optB86b-vdW gives Heusler Mn2VAl (space group Fm-3m, cubic) a cell parameter a of 5.772 Å. Experimentally, it has a = 5.897 Å.

AM05 predicts that Sr(OH)2 (space group Pnma, orthorhombic) has a cell parameter a of 9.914 Å, a unit-cell parameter b of 3.914 Å and a c-axis length of 5.965 Å.

MS2 gives cubic MnV2O4 a cell parameter a of 8.482 Å. Measurements on it find a = 8.522 Å (cubic spinel, 298 K).

DFT-PBEsol gives cubic CsSnCl3 a calculated smallest direct gap of 0.56 eV. In the lab, CsSnCl3 (Pm-3m) shows an optical gap of 2.83 eV (at room temperature, by diffuse reflectance, on a powder).

r²SCAN+rVV10 gives Sb2O5 (space group C2/c) a V/N of 11.4 Å³ per atom. When it is measured, the volume is 11.37 Å³/atom (diffraction).

r²SCAN+D3, with HSE06's ε∞ predicts that BaGd2ZnO5 (space group Pnma, orthorhombic) has a static dielectric constant κ of 20.2. Measurements on it find a static permittivity of 17.2 (ceramic, at 9.8 GHz).

revPBE predicts that zinc-blende CdSe (space group F-43m, cubic) has a G_iso of 14.9 GPa, a Young's modulus of a randomly oriented polycrystal of 39.9 GPa, a ν (polycrystalline) of 0.335, an elastic constant C11 of 52.2 GPa, an elastic constant C12 of 34.5 GPa and an elastic constant C13 of 34.5 GPa. As measured, CdSe (F-43m) has a Young's modulus of 53 GPa (film, on GaSb (211)B substrate, nanoindentation). As measured, CdSe (P63mc) has a shear modulus of 15.3 GPa and a Poisson's ratio of 0.38 (polycrystal, 295 K, from pulse-echo speeds of sound).

r²SCAN+D3 gives rock-salt EuS a net magnetic moment μ of 3.50 Bohr magnetons per atom. As measured, EuS (Fm-3m) has a saturation moment per atom of 3.42 μB.

revPBE gives ZrTe3O8 (space group Ia-3, cubic) a heat of formation of -1.48 eV atom⁻¹.

DFT-r2SCAN gives B1 PbTe a V/N of 35.0 Å³ per atom. Measurements on it find a volume of 33.36 Å³/atom (120 K, diffraction).

DFT-r2SCAN gives alpha-MnMoO4 a Mn spin magnetic moment m_s of 4.08 μ_B.

revPBE+D3 gives LiFePO4 (space group Pnma, orthorhombic) (remark: D3 may have made this false) a V/N of 10.4 Å³ per atom. Experiment gives it a volume of 10.39 Å³/atom (293 K, diffraction).

BEEF-vdW predicts that Mn3Sn (space group P63/mmc) has a G_iso of 53.4 GPa, a Young's modulus of a randomly oriented polycrystal of 128 GPa, a ν (polycrystalline) of 0.198, an elastic constant C11 of 159 GPa, an elastic constant C12 of 48.9 GPa and an elastic constant C13 of 26.0 GPa. In experiments on it, the C13 is 18.1 GPa (hexagonal kagome, antiferromagnetic, single crystal, 300 K, resonant ultrasound spectroscopy).

HSE06+D3 predicts that ZrGeO4 (space group I41/a, tetragonal) has an elastic constant C33 of 351 GPa, an elastic constant C44 of 85.8 GPa and an elastic constant C66 of 109 GPa.

DFT-PBE predicts that Li2WO3(TeO3) (space group P21/c, monoclinic) has a heat of formation of -1.88 eV atom⁻¹.

PBE0 gives NbS2Cl2 (space group C2/m, monoclinic) (remark: it relaxed far from the starting structure) a calculated smallest direct gap of 3.42 eV.

DFT-PBE predicts that YbFe2O4 (space group R-3m, rhombohedral) has a net magnetic moment μ of 0.07 Bohr magnetons per atom.

PBE0 predicts that rhombohedral Bi2Te3 (space group R-3m, rhombohedral) has a V/N of 36.4 Å³ per atom. Experiment gives it a volume of 33.95 Å³/atom (diffraction).

DFT-r2SCAN gives Nd3Ni13B2 (space group P6/mmm, hexagonal) a heat of formation of -0.34 eV atom⁻¹.

vdW-DF-cx gives sylvite (KCl) a Γ-point TO mode frequency of 139 cm-1. Measurements on KCl (Fm-3m) find a zone-centre TO phonon of 142 cm⁻¹ (infrared reflectivity oscillator fit).

revPBE+D3 predicts that triclinic CuWO4 has a cell parameter a of 4.726 Å, a unit-cell parameter b of 4.903 Å, a c-axis length of 5.925 Å, a unit cell angle ∠(b, c) of 87.82 degrees, a β of 82.17 degrees and an angle between the a and b axes of 87.04 degrees. When it is measured, a = 4.71, b = 5.845, c = 4.888 Å (on the paper's own axes).

AM05 gives Tb3Fe5O12 garnet (remark: 4f levels left out) a calculated smallest direct gap of 0.54 eV.

mTASK predicts that Pb4(BO3)2(SO4) (space group P21/c, monoclinic) (geometry optimized with r2SCAN) has a calculated smallest direct gap of 5.21 eV. In the lab, Pb4(BO3)2(SO4) (P21/c) shows a band gap of 4.03 eV (monoclinic).

optB88-vdW predicts that RhSn2 (space group I4/mcm, tetragonal) has a V/N of 20.3 Å³ per atom. As measured, it has a volume of 19.37 Å³/atom (diffraction).